Calculated properties

We ran PET-OMat-S (machine-learned potential) on SnGa2PdCa (space group Fmm2) and found that its volume is 22 Å³/atom. We ran HSE12 on SnSiO4 (space group P2221) and found that its volume is 18 Å³/atom. When t-NbLaO4 (under uniaxial strain of -1.5% in the [001] direction) is calculated with r2SCAN+SOC, the volume is 14 Å³/atom. Measurements on unstrained NbLaO4 (C2/c) find a volume of 13.95 Å³/atom (diffraction). When AlNaS2 (space group R3m) is calculated with PET-OMat-S (machine-learned potential), the volume is 18 Å³/atom. When Cs3KAg4O4 (space group P1) is calculated with r2SCAN meta-GGA, the volume is 29 Å³/atom. When half-Heusler GaPtTa is calculated with DFT-LDA, the volume is 17 Å³/atom. When ZnSe (space group R3m) is calculated with r2SCAN meta-GGA, the volume is 23 Å³/atom. Measurements on ZnSe (F-43m) find a volume of 22.55 Å³/atom (diffraction). We ran SCAN+rVV10 on 2H-SiC (space group P63mc) (under uniaxial strain of +1.2% in the [1-100] direction) and found that its volume is 10 Å³/atom. As measured, unstrained SiC (P63mc) has a volume of 10.34 Å³/atom (diffraction). We ran GGA-PBEsol on AlNiCuHf (space group F-43m) and found that its volume is 14 Å³/atom. We ran vdW-DF-cx on Cu2ZnSnS4 (space group I-4) (-4.5% uniaxial strain along [001]) and found that its volume is 20 Å³/atom. Experiment gives unstrained Cu2ZnSnS4 (I-4) a volume of 20.02 Å³/atom (293 K, diffraction). We ran GGA-PBEsol on BaZn2BiP (space group F222) and found that its volume is 24 Å³/atom. When AuGeAs2 (space group C2/m) (+1% (100) biaxial strain) is calculated with r2SCAN+SOC, the volume is 20 Å³/atom. When MoN2 (space group Fd-3m) is calculated with GGA-PBEsol, the volume is 25 Å³/atom. When rocksalt SnTe (under uniaxial strain of -2.25% in the [001] direction) is calculated with vdW-DF3-opt1, the volume is 31 Å³/atom. As measured, unstrained SnTe (Fm-3m) has a volume of 31.55 Å³/atom (diffraction). When SnFeRuZr (space group F-43m) is calculated with rMS-RPBEl, the volume is 16 Å³/atom. When Mo4Ta (space group I4/m) (+1.2% (001) biaxial strain) is calculated with CHGNet 0.3.0 (machine-learned potential), the volume is 16 Å³/atom. We ran r2SCAN meta-GGA on chalcopyrite CuBSe2 (under uniaxial strain of +3% in the [110] direction) and found that its volume is 17 Å³/atom. We ran r2SCAN+SOC on As2GaN3 (space group P3m1) and found that its volume is 16 Å³/atom. We ran GGA-PBEsol on YBaO2Cl (space group P4mm) and found that its volume is 22 Å³/atom. When Ti3WPd2 (space group Cmmm) (at 3 GPa) is calculated with r2SCAN+SOC, the volume is 15 Å³/atom. We ran r2SCAN meta-GGA on Zn4SnTe2Se3 (space group Cm) and found that its volume is 27 Å³/atom. We ran r2SCAN meta-GGA on NbC (space group Amm2) and found that its volume is 12 Å³/atom. In the lab, NbC (Fm-3m) shows a volume of 11.16 Å³/atom (diffraction). We ran optB86b-vdW on V2W (space group Fd-3m) and found that its volume is 14 Å³/atom. We ran r2SCAN meta-GGA on ZnMgC2N4 (space group R-3m) (2:2 superlattice) and found that its volume is 11 Å³/atom. We ran r2SCAN meta-GGA on In5Mg3Pt4 (space group P-43m) and found that its volume is 21 Å³/atom. We ran HSE06 hybrid DFT on stannite-type CdCu2GeTe4 (at 0.5 GPa) and found that its volume is 29 Å³/atom. We ran r2SCAN+D3(BJ) on Zr3S5Te (space group P3m1) (under uniaxial strain of +1.5% in the [11-20] direction) and found that its volume is 24 Å³/atom. When ZnSr3O4 (space group I-42m) is calculated with r2SCAN meta-GGA, the volume is 17 Å³/atom. We ran rMS-RPBEl on Al3BN2Sb2 (space group P3m1) and found that its volume is 16 Å³/atom. We ran GGA-PBEsol on Zn4Cd2SeS5 (space group P1) (under uniaxial strain of +1% in the [001] direction) and found that its volume is 21 Å³/atom. When NiAl (space group R-3m) is calculated with HISS, the volume is 12 Å³/atom. As measured, NiAl (Pm-3m) has a volume of 11.96 Å³/atom (diffraction). We ran r2SCAN meta-GGA on NiP2 (space group P21/c) and found that its volume is 14 Å³/atom. In the lab, NiP2 (C2/c) shows a volume of 14.59 Å³/atom (diffraction).